GGA-PBEsol predicts that GaAl3N4 (space group Pm) has a lattice constant a of 5.043 Å, a b-axis lattice constant of 3.130 Å, a unit-cell parameter c of 5.417 Å, a volumetric mass density of 4.014 g/cm³ and an average nearest-neighbor distance of 1.897 Å. GGA-PBEsol predicts that FeCoPtNi (space group Pmmm) (-1.6% uniaxial strain along [001]) has a lattice constant a of 3.605 Å, a b-axis lattice constant of 3.629 Å, a unit-cell parameter c of 3.623 Å, a volumetric mass density of 12.91 g/cm³, an average nearest-neighbor distance of 2.556 Å and a shortest Co–X distance (X in the first shell) of 2.556 Å. GGA-PBE gives TaNbO5 (space group Pmm2) a lattice constant a of 3.860 Å, a b-axis lattice constant of 7.455 Å, a unit-cell parameter c of 6.221 Å, a volumetric mass density of 6.565 g/cm³, an average nearest-neighbor distance of 1.940 Å and a shortest O–X distance (X in the first shell) of 1.907 Å. GGA-PBE gives V3MoO6 (space group R3) (uniaxial strain ε = +1.2% along [0001]) (remark: doubtful) a lattice constant a of 4.829 Å, a unit-cell parameter c of 15.03 Å, a volumetric mass density of 5.660 g/cm³, an average nearest-neighbor distance of 1.977 Å, a shortest Mo–X distance (X in the first shell) of 2.060 Å and a longest Mo–neighbour distance in the first coordination sphere of 2.114 Å. PBE+U predicts that Na3Ca2VO6 (space group Fddd) has a lattice constant a of 6.578 Å, a b-axis lattice constant of 9.383 Å and a unit-cell parameter c of 19.44 Å. GGA-PBE gives GeSi11 (space group Cm) (biaxially strained by +1.2% in the (001) plane) a lattice constant a of 13.04 Å, a b-axis lattice constant of 3.936 Å, a unit-cell parameter c of 10.93 Å, a volumetric mass density of 2.500 g/cm³, an average nearest-neighbor distance of 2.382 Å and a shortest Ge–X distance (X in the first shell) of 2.423 Å. GGA-PBE gives CdAl2GeO6 (space group R3) a lattice constant a of 5.083 Å, a unit-cell parameter c of 13.45 Å, a volumetric mass density of 5.546 g/cm³, an average nearest-neighbor distance of 1.920 Å, a shortest Ge–X distance (X in the first shell) of 1.902 Å and a longest Ge–neighbour distance in the first coordination sphere of 2.026 Å. GGA-PBE gives a sheet of MoS2 a lattice constant a of 3.182 Å, a b-axis lattice constant of 5.723 Å, an average nearest-neighbor distance of 2.418 Å and a geometric thickness (center to center of the outermost atoms) of 3.463 Å. In the lab, RuAl (Pm-3m) shows a = 2.992 Å (diffraction) and a density of 7.87 g/cm³ (CsCl type (B2), theoretical density). GGA-PBEsol gives CsCl-type RuAl a lattice constant a of 2.976 Å, a volumetric mass density of 8.066 g/cm³, an average nearest-neighbor distance of 2.577 Å, a shortest Al–X distance (X in the first shell) of 2.577 Å and a longest Al–neighbour distance in the first coordination sphere of 2.577 Å. GGA-PBEsol gives AlBiFe2O6 (space group R3) (uniaxial strain ε = +1.5% along [0001]) a lattice constant a of 5.178 Å, a unit-cell parameter c of 14.06 Å, a volumetric mass density of 6.767 g/cm³, an average nearest-neighbor distance of 1.965 Å, a shortest O–X distance (X in the first shell) of 1.911 Å and a longest O–neighbour distance in the first coordination sphere of 2.118 Å. GGA-PBE predicts that Au7Ag3Sn2Bi3 (space group P3m1) has a lattice constant a of 4.641 Å, a unit-cell parameter c of 19.14 Å, a volumetric mass density of 11.94 g/cm³, an average nearest-neighbor distance of 2.869 Å, a shortest Sn–X distance (X in the first shell) of 2.847 Å and a longest Sn–neighbour distance in the first coordination sphere of 3.336 Å. rev-vdW-DF2 predicts that Ga2InB3N6 (space group R3) (at p = 3 GPa) has a lattice constant a of 5.000 Å, a unit-cell parameter c of 18.34 Å, a volumetric mass density of 4.651 g/cm³, an average nearest-neighbor distance of 1.577 Å and a mean distance d_avg of the 3 nearest atoms from the In site of 2.085 Å. In experiments on Ba2CoMoO6 (Fm-3m), a = 8.086 Å (diffraction). r²SCAN predicts that Ba2CoMoO6 (space group Fm-3m) has a lattice constant a of 8.057 Å, a volumetric mass density of 6.673 g/cm³, an average nearest-neighbor distance of 2.135 Å, a shortest O–X distance (X in the first shell) of 1.937 Å and a longest O–neighbour distance in the first coordination sphere of 2.091 Å. PBE+D3(BJ) gives InGa3Se2S2 (space group P3m1) (at 1.5 GPa) a lattice constant a of 3.721 Å, a unit-cell parameter c of 15.52 Å, a volumetric mass density of 4.872 g/cm³, an average nearest-neighbor distance of 2.447 Å, a shortest Se–X distance (X in the first shell) of 2.463 Å and a longest Se–neighbour distance in the first coordination sphere of 2.464 Å. GGA-PBEsol predicts that VPd3Ni2SiGe2 (space group Pm) (-1.2% biaxial strain in the (001) plane) has a lattice constant a of 6.071 Å, a b-axis lattice constant of 3.528 Å, a unit-cell parameter c of 6.360 Å, a volumetric mass density of 9.072 g/cm³, an average nearest-neighbor distance of 2.382 Å and a shortest Pd–X distance (X in the first shell) of 2.466 Å. r²SCAN predicts that Sn3Ge3Si6N16 (space group P1) has a lattice constant a of 5.976 Å, a b-axis lattice constant of 8.133 Å, a unit-cell parameter c of 8.145 Å, a volumetric mass density of 4.670 g/cm³ and an average nearest-neighbor distance of 1.768 Å.